Computed values

| crystal | symmetry | system | method | computed E_gap [eV] | experiment |
|---|---|---|---|---|---|
| orthorhombic TiHfSi2O8 | C222, No. 21 | - | HLE17 | 2.22 | - |
| trigonal Zn4Hg3CdSe8 | P3m1, No. 156 | lattice parameters set to CdHg3Zn4S8 values | r2SCAN | 0.42 | - |
| trigonal GaInPSb | P3m1, No. 156 | (0001) plane strained biaxially by -2% | HSE06 | 0.00 | - |
| TaS2IBr | P-1 | - | DD-PBE0+SOC | 2.51 | - |
| tetragonal YC2 | I4/mmm | +2% biaxial strain in the (001) plane | HSE06 | 0.00 | unstrained YC2 (I4/mmm): band gap = 0 eV (a metal, no gap) |
| MgSnO2 | I4mm | +0.5% biaxial strain in the (100) plane | LDA | 1.87 | - |
| rocksalt CdO | - | - | BLYP | 0.00 | optical gap = 2.3 eV |
| B5N3PAs | Imm2 | - | HSE06 | 1.17 | - |
| tetragonal AgBSe2 | I-42d, No. 122 | - | HSE06 | 2.62 | - |
| orthorhombic ordered AlAs0.2Sb0.8 | Imm2, No. 44 | under 2 GPa pressure | HSE06 | 1.52 | - |
| orthorhombic Sn2GeSiO8 | Cmm2, No. 35 | - | r2SCAN | 2.34 | - |
| orthorhombic Sc4As3S | Cmmm, No. 65 | (001) plane strained biaxially by +2% | HSE06 | 0.00 | - |